At the r²SCAN level, CsCl-type RbBr in Pm-3m (+2.25% uniaxial strain along [110]) (remark: without LO-TO splitting) shows a top optical phonon of 85 cm-1. In the lab, RbBr (Fm-3m) shows a highest zone-centre phonon of 88 cm⁻¹ (film, far-infrared transmission). At the PET-OMAD-S (machine-learned potential) level, Pt2Mo-type VNi2 in Immm (+2% uniaxial strain along [100]) (remark: without LO-TO splitting) shows a top optical phonon of 273 cm-1. According to MACE-MPA-0 (machine-learned potential), tetragonal Ca$_2$PbP$_2$ in P-4m2 (remark: without LO-TO splitting) has a top optical phonon of 234 cm-1. At the r²SCAN level, tetragonal GaPO$_4$ in I-4 (remark: without LO-TO splitting) shows a top optical phonon of 1063 cm-1. According to SevenNet-l3i5 (machine-learned potential), cubic Sn$_2$ScTaO$_6$ in Fm-3m (remark: without LO-TO splitting) has a top optical phonon of 826 cm-1. According to PBEsol+SOC, ThBi in Pm-3m (remark: without LO-TO splitting) has a top optical phonon of 104 cm-1. At the PBEsol level, a 2D slab of ScSbSe$_2$Te (remark: without LO-TO splitting) shows a top optical phonon of 262 cm-1. According to PBEsol, monoclinic ordered Ge$_{0.75}$Si$_{0.25}$O$_2$ in P2/m (remark: without LO-TO splitting) has a top optical phonon of 862 cm-1. According to PBE, a 2D slab of SnSSe (remark: without LO-TO splitting) has a top optical phonon of 321 cm-1. At the r²SCAN level, tetragonal ZrO$_2$ (at a pressure of 6 GPa) (remark: without LO-TO splitting) shows a top optical phonon of 675 cm-1. Experiment gives ZrO2 (tetragonal, P42/nmc) at ambient pressure a highest zone-centre phonon of 648 cm⁻¹ (powder, Raman spectroscopy). According to PW91, B2NAs in P-4m2 (remark: without LO-TO splitting) has a top optical phonon of 839 cm-1. At the PBEsol level, cubic ordered Si$_{0.625}$Ge$_{0.375}$ in P-43m (at a pressure of 1 GPa) (remark: without LO-TO splitting) shows a top optical phonon of 473 cm-1. At the PBEsol level, orthorhombic AlTaO$_4$ in Cmmm (at a pressure of 3 GPa) (remark: without LO-TO splitting) shows a top optical phonon of 858 cm-1. At the GFN1-xTB (tight binding) level, tetragonal ordered Sn$_{0.0625}$Ge$_{0.0625}$Si$_{0.875}$ in P-42m (remark: without LO-TO splitting) shows a top optical phonon of 462 cm-1. At the PBE level, MoPdGe in P4/nmm (remark: without LO-TO splitting) shows a top optical phonon of 212 cm-1. According to MACE-MPA-0 (machine-learned potential), monoclinic Li$_3$Ti$_2$SbO$_6$ in C2/m (remark: doubtful: it relaxed to a cell whose proportions differ from the given one's by over 8%; without LO-TO splitting) has a top optical phonon of 500 cm-1. According to MACE-MPA-0 (machine-learned potential), half-Heusler TiCoSb (at a pressure of 2 GPa) (remark: without LO-TO splitting) has a top optical phonon of 237 cm-1. In experiments on TiCoSb (half-Heusler, F-43m) at ambient pressure, the highest zone-centre phonon is 264 cm⁻¹ (300 K, Raman spectroscopy). At the PET-OMat-S (machine-learned potential) level, rhombohedral ZnSiPAs in R3m (remark: without LO-TO splitting) shows a top optical phonon of 418 cm-1. At the PBEsol level, Li2RhGa in F-43m (remark: without LO-TO splitting) shows a top optical phonon of 442 cm-1. According to LDA, half-Heusler MnCoTe (remark: without LO-TO splitting) has a top optical phonon of 257 cm-1. At the PBE level, WC-type NbN in P-6m2 (+2% [1-100] uniaxial strain) (remark: without LO-TO splitting) shows a top optical phonon of 515 cm-1. At the PBE+D3(BJ) level, trigonal Cd$_2$AsCl in P3m1 (at a pressure of 4.5 GPa) (remark: without LO-TO splitting) shows a top optical phonon of 229 cm-1. At the PBE+D4 level, cubic SrF2 in Fm-3m (at 8 GPa) (remark: without LO-TO splitting) shows a top optical phonon of 325 cm-1. Experiment gives SrF2 (fluorite, Fm-3m) at ambient pressure a highest zone-centre phonon of 383 cm⁻¹ (300 K). At the PET-OMat-S (machine-learned potential) level, monoclinic AuHgPbP$_2$ in Cm (remark: without LO-TO splitting) shows a top optical phonon of 473 cm-1. At the PBEsol level, rhombohedral LaAgO$_2$ in R-3m (at a pressure of 5 GPa) (remark: without LO-TO splitting) shows a top optical phonon of 614 cm-1. According to GFN1-xTB (tight binding), tetragonal ordered Si$_{0.5}$Ge$_{0.25}$Sn$_{0.25}$ in P-4m2 (+2% equibiaxial strain in (001), other strain components zero) (remark: without LO-TO splitting) has a top optical phonon of 328 cm-1. According to PBEsol, cubic ordered Ge$_{0.125}$Si$_{0.875}$ in P-43m (-2.25% equibiaxial strain in (001), other strain components zero) (remark: without LO-TO splitting) has a top optical phonon of 525 cm-1. At the PET-OMat-S (machine-learned potential) level, cubic PtInAl in F-43m (+2.4% biaxial strain parallel to (001)) (remark: without LO-TO splitting) shows a top optical phonon of 218 cm-1. At the LDA level, rutile SnO$_2$ (remark: without LO-TO splitting) shows a top optical phonon of 755 cm-1. In the lab, it shows a highest zone-centre phonon of 776 cm⁻¹ (rutile, B2g Raman). According to MACE-MPA-0 (machine-learned potential), tetragonal HgSiSb$_2$ in P4/mmm (remark: without LO-TO splitting) has a top optical phonon of 135 cm-1. At the PBEsol level, orthorhombic ordered In$_{0.75}$Ga$_{0.25}$Sb$_{0.5}$P$_{0.5}$ in Cmm2 (at a pressure of 2 GPa) (remark: without LO-TO splitting) shows a top optical phonon of 309 cm-1. According to LDA, cubic TiO$_2$ in Fd-3m (remark: without LO-TO splitting) has a top optical phonon of 1011 cm-1. In experiments on TiO2 (rutile, P42/mnm), the highest zone-centre phonon is 826 cm⁻¹ (single crystal, B2g mode).